Crystal & Symmetry & System & Method & Remark & Result & experiment \\
\hline
Mg2 S1 Se1 & P3m1, trigonal & - & LDA & - & calculated E$_{g}$ (direct) 2.803 eV & - \\
Ca2 Ge1 O6 Ti1 & P4/mmm, tetragonal & - & PBE & - & effective mass of electrons 0.42 m₀ & - \\
ZrTiO4 & I-4m2 & +1% uniaxial strain along [110] & PBE & - & calculated energy gap 2.29 eV & unstrained ZrTiO4 (alloy, Pbcn): band gap = 3.65 eV (diffuse reflectance at room temperature) \\
B3 Ga4 P7 & Cm, monoclinic & +3% uniaxial deformation along [001], cell otherwise fixed & PBE & - & effective mass of electrons 0.33 m₀ & - \\
SnS$_{2}$ (stannic sulfide) & I-42d, tetragonal & - & PBE & - & calculated E$_{g}$ (direct) 1.628 eV & SnS2 (CdI2 type (C6), P-3m1): smallest direct gap = 2.88 eV (direct transition, optical absorption) \\
Ge2 O5 Y2 & P-3m1, trigonal & - & LDA & - & volume per atom 14.1 Å^3/atom & - \\
Cu1 Ni3 & Pmmm, orthorhombic & - & PET-OMat-S (machine-learned potential) & - & formation energy from the elements 0.03 eV/atom & - \\
TaSbO5 & I4mm & - & CHGNet 0.3.0 (machine-learned potential) & - & C$_{44}$ 18.45 GPa; Poisson's ratio (Voigt–Reuss–Hill average) 0.325 & - \\
Br3 Cl3 Ru2 & Amm2, orthorhombic & biaxially strained by +2.4% in the (001) plane, cell otherwise fixed & r2SCAN+rVV10 & - & near-Fermi-level density of states (DOS, window half-width ≈ 0.2 eV) 0.788 states/eV per atom & - \\
Mo1 Si4 W1 & C2/m, monoclinic & +2% [100] uniaxial strain & PBEsol & - & calculated energy gap 0.00 eV & - \\
NaBiTi$_{2}$O$_{6}$ (BNT) & R3, rhombohedral & -0.8% [0001] uniaxial strain & r2SCAN & - & softest optical mode frequency at q = 0 (negative if unstable) 92.65 cm⁻¹; mean high-frequency relative permittivity 5.974; static refractive index n(0) averaged over directions 2.444; birefringence Δn (n$_{e}$ − n$_{o}$) -0.212 & NaBiTi2O6 (alloy, R3c): refractive index = 2.321 (film, transmission fringes) \\
Ag1 Cl2 Cu1 & P3m1, trigonal & keeping the AgCuBr$_{2}$ lattice & GFN1-xTB (tight binding) & - & arithmetic mean of the Voigt and Reuss shear moduli 12.39 GPa; modulus of elasticity (Hill average) 31.34 GPa; C$_{11}$ 37.67 GPa; C$_{12}$ 13.96 GPa; C$_{13}$ 12.24 GPa & - \\
MgSnN2 & P3m1 & - & MACE-MPA-0 (machine-learned potential) & - & softest optical mode frequency at q = 0 (negative if unstable) 115.3 cm⁻¹ & - \\
NaCl-type yttrium monoarsenide & - & -0.75% [001] uniaxial strain & CHGNet 0.3.0 (machine-learned potential) & without LO-TO splitting & highest phonon wavenumber at q = 0 (without LO–TO splitting) 119 cm⁻¹ & - \\
Ge3Si & C2/m & +1% uniaxial strain along [001] & r2SCAN & - & volume per atom 22.2 Å^3/atom & - \\
SiC (carborundum) & P6$_{3}$/mmc, hexagonal & -2% [11-20] uniaxial strain & CHGNet 0.3.0 (machine-learned potential) & - & strain energy 5.260 meV per atom; uniaxial stress (tension positive) -10.72 GPa & - \\